First-principles data

tetragonal YNbO4 (I41/a) by optPBE-vdW -> average volume per atom 12.7 A^3/atom; vs expt.: YNbO4 (C2/c): volume = 12.36 Å³/atom (diffraction)
trigonal Be2HgCdTe4 (P3m1) by DFT (r2SCAN) -> CBM effective mass 0.12 m_e
hexagonal GeSb4Te7 (P-3m1), +1.5% uniaxial strain along [11-20], other dimensions held by hybrid DFT (HSE06) -> calculated band-gap energy 0.54 eV; vs expt.: GeSb4Te7 (amorphous): optical gap = 0.5 eV (film, optical transmission)
rhombohedral Nb2N (R-3m), pressurized to 8 GPa by DFT (PBEsol) -> N(E) within ~0.2 eV of EF 0.670 states/eV per atom, ⟨vF⟩ 4.423 10⁵ m/s
tetragonal MnInCu2Se4 (I-42m) by r²SCAN+rVV10 -> N(E) within ~0.2 eV of EF 0.361 states/eV per atom, electron spin polarization in an energy window around EF 94.85 %, largest on-site spin moment 4.204 Bohr magnetons
hexagonal PtRh2Mo3 (P-6m2) by DFT (r2SCAN) -> formation energy per atom -0.11 eV/atom
Nb3Rh (Fm-3m) by MS0 -> formation energy per atom -0.27 eV/atom
orthorhombic Ni2LiAsP (Cmcm) by hybrid DFT (HSE06) -> formation energy per atom -0.50 eV/atom
NaLuPo2 (R-3m) by DFT (r2SCAN) -> formation energy per atom -1.22 eV/atom
tetragonal BeTe (P42/mnm) by TM -> median photon energy of the optical transitions 5.267 eV
AgTaPt2 (Pmm2) by MS2 (remark: doubtful: it includes the strain energy of another functional's geometry) -> formation energy per atom -0.31 eV/atom
rhombohedral AuAg3O2 (R-3m) by DFT (LDA) (remark: doubtful: it relaxed to a cell whose proportions differ from the given one's by over 8%) -> reciprocal of the direction-averaged inverse hole effective mass 0.371 m_e
monoclinic Mg5CaSe6 (C2/m) by DFT (PBEsol) -> lowest q = 0 optical phonon frequency ν_opt (minus sign if imaginary) 93.30 cm-1, ⟨ε∞⟩ 6.599, direction-averaged n(0) 2.569
rhombohedral AlCo2Fe2 (R-3m) by DFT (r2SCAN) -> formation energy per atom -0.29 eV/atom
Y10PN (P2/m) by r²SCAN+SOC -> average volume per atom 29.3 A^3/atom
monoclinic PdCsBr3 (C2/m), under biaxial strain of +3% in the (100) plane by DFT (r2SCAN) (remark: without LO-TO splitting) -> top zone-centre optical mode 257 cm-1